When Si:Ga,P grown at 1200 °C with [Ga] = 10^20 cm⁻³ and [P] = 10^18.8 cm⁻³ is calculated with VASP (PBEsol with hybrid band edges), the log10 of the hole concentration in cm⁻³ is 19.97, the log10 of the solubility limit in cm⁻³ is 20.06 and the chemical potential excess over saturation is -0.0379 eV. When Ir3Zn [Pm-3m] is calculated with r2SCAN, the ΔH_f is 0.1 eV per atom. We ran r2SCAN on orthorhombic AuBaSi [Pmmm] and found that its density ρ is 7.32 g/cc, its energy above the convex hull of competing phases is 60 meV per atom, its cohesive energy E_c is 4.03 eV per atom and its total density of states (TDOS) at E_F is 0.75 per eV per atom. We ran r2SCAN+rVV10 on α-germanium monosulfide and found that its total magnetic moment per atom is 0.0 Bohr magnetons per atom. We ran our DFT code (r2SCAN) on the TiN electrode on 1.8-nm-thick HfO2 and 0.7-nm-thick SiO2 with 1 Al and 1 Ti atoms in the capping plane plus 3 oxygen-plane and 4 contact-plane vacancies and found that its transistor threshold voltage V_TH is 0.631 V, its log10 gate leakage is -5.84 A/cm² and its effective workfunction is 4.83 eV. When a (0001)-oriented hexagonal Ir3Li surface [P-6m2] is calculated with PBE, the surface formation energy is 1.4 J/m2. We ran HSE06 with spin-orbit coupling on cubic Ca2ClP [Fd-3m] and found that its HSE06+SOC band gap is 2.24 eV, its VB-edge spin splitting Δ_v from HSE06 is 0.000 meV, its Rashba parameter at the valence band maximum (HSE06) is 0.00 eV Å, its CB-edge spin splitting Δ_c from HSE06 is 0.000 meV, its HSE06 conduction-band-edge Rashba constant is 0.00 eV Å and its valence-band-edge valley splitting calculated with HSE06 is 0.000 meV. We ran r2SCAN, with faces that a learned potential relaxed and DFT didn't on trigonal As3CsZr2 [P-3m1] (face: (0 0 1)) and found that its energy of formation of a 5 nm nanocrystal based on surface slabs optimised with an ML potential instead of DFT is -0.916 eV per atom. We ran r2SCAN on hexagonal C6Ca2GaIr [P-6m2] and found that its ΔH_f is -0.3 eV per atom. Experiment gives BeAl2O4 (Pnma) a formation enthalpy of -2299 kJ/mol, or -3.404 eV/atom (orthorhombic). When orthorhombic beryllium aluminum oxide (BeAl2O4) [Pnma] is calculated with r2SCAN, the ΔH_f is -3.2 eV per atom. When hexagonal CuPbSc [P6_3mc] is calculated with r2SCAN, the ΔH_f is -0.4 eV per atom. When NdIrGe3 [I4mm] is calculated with r2SCAN (remark: 4f levels left out), the calculated band gap E_g is 0.0 eV. When monoclinic AlAsGa2Se3 [Cm] is calculated with r2SCAN+rVV10, the ΔH_f is -0.7 eV per atom. Experimentally, PbI2 (R-3m) has a volume of 41.84 Å³/atom (diffraction). We ran HSE06+D3 on 12R-lead(II) iodide and found that its volume is 40 Å³ per atom. We ran PET-MAD, by classical dynamics on tetragonal AsB2Ir5Mg2 [P4/mbm] (temperature: 1600) and found that its average linear CTE (300–1600 K, MD with a universal MLIP) is 13.6 10⁻⁶/K. We ran r2SCAN on Th2ZnSb2N2 [C2] and found that its total magnetic moment per atom is 0.0 Bohr magnetons per atom.